GLLB-SC run on In2TeSe, sheet finished: calculated smallest direct gap = 2.061 eV
DFT-PBE run on Ag2ZnSiSe4 in C2, C2 atomic arrangement finished: volume = 25 Å³ per atom
PET-OMAD-S (machine-learned potential) run on ordered Sc0.5Ga0.5N in P3m1, biaxially strained by +2% in the (11-20) plane, cell otherwise fixed finished: energy relative to the unstrained cell = 10.65 meV/atom, mean in-plane stress, positive in tension = 6.446 GPa
MACE-MPA-0 (machine-learned potential) run on rhombohedral Ba2BiTaO6 finished: volume = 16 Å³ per atom
DFT-r2SCAN run on Ti5NbC3N3 in Cm, [100] axis strained uniaxially by -1.6% finished: longest distance from C to its first shell of neighbours = 2.173 Å, mean transverse strain = 0.369 %
DFT-PBE run on Cd3In2GeO8 in Cm, [100] axis strained uniaxially by -1% finished: mean electron effective mass = 0.16 electron masses
DFT-PBEsol run on Mn3Sn in P6_3/mmc, (0001) plane strained biaxially by +1% finished: largest spin moment on one atom = 1.667 μB, energy relative to the unstrained cell = 2.713 meV/atom, mean in-plane stress, positive in tension = 3.325 GPa [measured: unstrained Mn3Sn (P63/mmc): ordered moment = 3 μB (for Mn, by neutron diffraction)]
DFT-PBEsol run on In2AsSb in P-4m2, +1% biaxial strain in the (001) plane finished: mean in-plane stress, positive in tension = 0.546 GPa
GFN1-xTB (tight binding) run on Y3Si6N11 in P4bm finished: calculated smallest direct gap = 0.563 eV
PET-OMat-S (machine-learned potential) run on ordered Mg0.75Zn0.25O in Pm-3m finished: volume = 10 Å³ per atom
DFT-PBEsol run on ordered Sn0.25Si0.75O2 in Immm finished: calculated smallest direct gap = 3.224 eV
DFT-r2SCAN run on Ge2BiSb3Te8, two-dimensional structure, +2.25% in-plane biaxial strain finished: calculated smallest direct gap = 0.511 eV
DFT-PBEsol run on BaMgHfTiO6 in F-43m finished: density = 6.288 g/cm³, mean distance to the nearest neighbour = 2.135 Å, lattice constant a = 7.996 Å, mean distance from the Mg site to its 12 nearest neighbours = 2.827 Å
CHGNet 0.3.0 (machine-learned potential) run on MnNi2O3 in P-3m1 finished: elastic constant C44 = 51.83 GPa, Poisson's ratio (Hill average) = 0.293, longitudinal speed of sound in a polycrystal = 5.190 km/s, transverse speed of sound in a polycrystal = 2.807 km/s, elastic Debye temperature = 431.9 K
MACE-MPA-0 (machine-learned potential) run on Hf3TiCN3 in P4mm, +1% biaxial strain in the (110) plane finished: energy relative to the unstrained cell = 4.040 meV/atom, mean in-plane stress, positive in tension = 5.548 GPa
DFT-PBE run on ordered Zn0.25Cd0.75Se in P-43m finished: volume = 28 Å³ per atom
PET-OMat-S (machine-learned potential) run on Au2AgBi in P-6m2 finished: volume = 24 Å³ per atom
DFT-PBEsol run on ordered Hf0.5Ti0.5WN2O2 in Cm finished: mean electron effective mass = 0.52 electron masses
DFT-r2SCAN run on ordered HgSe0.5Te0.5 in Pmmm finished: density of states within about 0.4 eV of the Fermi level = 0.435 states/eV per atom
DFT-r2SCAN run on CrVS4 in P-6m2 finished: density of states within about 0.2 eV of the Fermi level = 0.146 states/eV per atom, spin polarisation near the Fermi level = -41.25 %, largest spin moment on one atom = 0.930 μB
DFT-r2SCAN run on NbZr4N5 in Immm finished: density of states within about 0.2 eV of the Fermi level = 0.359 states/eV per atom
DFT-PBEsol run on Na2CoNiO4 in P-3m1 finished: net magnetic moment = 0.1 μB per atom
DFT-PBEsol run on ordered Ge0.75Si0.25O2 in Cmmm, (001) plane strained biaxially by +1% (remark: without LO-TO splitting) finished: highest zone-center phonon frequency = 826 cm⁻¹
DFT-r2SCAN run on Ga3PAsSb in P3m1 (remark: doubtful) finished: density of states within about 0.2 eV of the Fermi level = 0.013 states/eV per atom